CuV6O15 (P1) / r2SCAN+U, at 300 K with vibrations / volume at 300 K with vibrations by r2SCAN+U 12.01 Å³ per atom
BaGd2NiO5 (Immm, No. 71) / r2SCAN+U, at 300 K with vibrations / volume at 300 K with vibrations by r2SCAN+U 14.30 Å³ per atom [measured: volume = 14.07 Å³/atom (diffraction)]
BaCu3O4 (Cmmm, No. 65) / r2SCAN+U, at 300 K with vibrations / volume at 300 K with vibrations by r2SCAN+U 15.16 Å³ per atom [measured: volume = 14.97 Å³/atom (diffraction)]
CaTi2O4 (Cmcm, No. 63) / r2SCAN+U, at 300 K with vibrations / volume at 300 K with vibrations by r2SCAN+U 11.19 Å³ per atom [measured: volume = 10.87 Å³/atom (diffraction)]